r²SCAN gives otavite (cadmium carbonate) (at 6 GPa) (remark: without LO-TO splitting) an ω_max(Γ) of 1439 1/cm. Experimentally, CdCO3 (R-3c) at ambient pressure has a highest zone-centre phonon of 1393 cm⁻¹ (powder, Raman at ambient conditions).
PET-OMAD-S (machine-learned potential) gives ScTiN [No. 187] (remark: without LO-TO splitting) an ω_max(Γ) of 644 1/cm.